Simulation summary

According to HSE06, La3Au3Sb4 in I-43d has a calculated lowest direct bandgap of 1.04 eV and a calculated band gap including spin-orbit coupling of 0.77 eV. Experiment gives La3Au3Sb4 (I-43d) a smallest direct gap of 0.7 eV (polycrystal, optical reflectivity) and a band gap of 0.15 eV (polycrystal, optical reflectivity).
At the HSE06 level, Cs4Ga2(NH2)(OH)2F7 in P1 shows a calculated lowest direct bandgap of 5.07 eV, a calculated band gap including spin-orbit coupling of 5.07 eV, a calculated density of 4.05 g/cm³ and an energy above the convex hull of competing phases of 72 meV per atom.